Calculated properties

As measured, AlAu (phase not stated) has a formation enthalpy of -18.5 kcal/mol (298 K).
Task: estimate the PET-OMAD-S (machine-learned potential) result for AlAu (#221).
Answer: enthalpy of formation -0.3 eV atom⁻¹

Q: What does HSE06 give for Ti2SnO (#65)?
A: The enthalpy of formation is -1.2 eV atom⁻¹.

Task: estimate the RPA@r2SCAN result for Sn2Ru3Si (#65).
Answer: enthalpy of formation -0.2 eV atom⁻¹

When Pt2Si (I4/mmm) is measured, the formation enthalpy is -190 kJ/mol, or -0.64 eV/atom (298.15 K, calorimetry).
Task: estimate the HSE06 result for Pt2Si (Fm-3m).
Answer: enthalpy of formation -0.8 eV atom⁻¹

Task: estimate the MS-PBEl result for HfV2Al4 (I4/mmm).
Answer: enthalpy of formation -0.3 eV atom⁻¹

Q: What does PET-OMAD-S (machine-learned potential) give for Zr3C2 (R-3c)?
A: The enthalpy of formation is -0.7 eV atom⁻¹.

Task: estimate the HSE06 result for Pd3Sr2 (#71).
Answer: enthalpy of formation -0.7 eV atom⁻¹

Q: What does r²SCAN give for In2Al4N3As3 (P3m1)?
A: The enthalpy of formation is -0.4 eV atom⁻¹.